Computed values

We ran PBEsol on MgSc2GeO6 (space group P-3m1) (-1.6% biaxial strain in the (0001) plane) (remark: without LO-TO splitting) and found that its ω_max(Γ) is 782 cm⁻¹.

When InGa4As3Sb2 (space group R3m) is calculated with LAK, the average DOS within approximately ±0.2 eV of the Fermi level is 0.016 states/eV per atom.

We ran r2SCAN on La4Se3SCl4 (space group Pm) (+1.2% biaxial strain in the (001) plane) and found that its largest Cl–ligand distance in the first coordination shell is 3.786 Å and its strain perpendicular to the (001) plane is -0.921 %.

When tetragonal Ir2InSn (space group #123) is calculated with r2SCAN, the ρλ along the c-axis is 7.428 10⁻¹⁶ Ω m².

In experiments on unstrained Hf2Ge (I4/mcm), the band gap is 0 eV (metallic, no gap). We ran HSE06 on tetragonal Hf2Ge (space group #140) (uniaxial strain ∥ [100]: +4.5%, transverse dimensions constant) and found that its calculated electronic band gap is 0.00 eV.

We ran r2SCAN on hexagonal Pt2B (space group #194) and found that its average DOS within approximately ±0.2 eV of the Fermi level is 0.541 states/eV per atom.

When tetragonal SrAgSCl (space group #129) is calculated with HSE06, the calculated direct gap E_g,dir is 2.155 eV.

When rhombohedral La2Rh3Ge (space group #166) ((0001) plane strained biaxially by -1.5%) is calculated with HSEsol, the cell volume per atom is 18.0 Å3/atom.

We ran optB88-vdW on BaGe2Br6 (space group C2/m) (on the lattice of PbGe2Br6) and found that its calculated electronic band gap is 2.55 eV.

We ran PBEsol on trigonal Hf2Ti2CN3 (space group #164) (at the lattice parameters of Hf2Zr2CN3) and found that its average DOS within approximately ±0.2 eV of the Fermi level is 0.339 states/eV per atom.

When trigonal ZrPt2S2Se4 (space group #156) is calculated with SCAN+rVV10, the enthalpy of formation is -0.91 eV atom⁻¹.

Experiment gives unstrained LaNbO4 (C2/c) a volume of 13.95 Å³/atom (diffraction). When scheelite lanthanum niobate (uniaxially strained by +1.5% along [001]) is calculated with PET-OMat-S (machine-learned potential), the cell volume per atom is 14.6 Å3/atom.

We ran PBEsol on rock-salt hafnium mononitride (uniaxially strained by +1.6% along [111]) and found that its product of resistivity and electron mean free path in the ab plane is 6.687 10⁻¹⁶ Ω m², its ρλ along the c-axis is 6.533 10⁻¹⁶ Ω m², its energy difference ΔE with respect to the unstrained lattice is 2.663 meV per atom and its axial stress under uniaxial loading (tensile positive) is 4.763 GPa.

When Ce3CrN (space group Pm-3m) is calculated with PBEsol (remark: doubtful), the average DOS within approximately ±0.2 eV of the Fermi level is 2.380 states/eV per atom and the spin polarisation near the Fermi level is -17.20 %.

We ran HISS on Cd3Mg2SSe4 (space group R3m) and found that its cell volume per atom is 26.9 Å3/atom.

When orthorhombic ordered Si0.5Sn0.5 (space group #53) is calculated with PET-OMAD-S (machine-learned potential) (remark: metallic, and in good metals electrons carry most of the heat; the lattice part leaves out scattering by electrons, so may be too high), the average lattice thermal conductivity at room temperature is 7.520 W m⁻¹ K⁻¹ and the orientation-averaged phonon thermal conductivity at room temperature for isotopically pure material is 7.811 W m⁻¹ K⁻¹.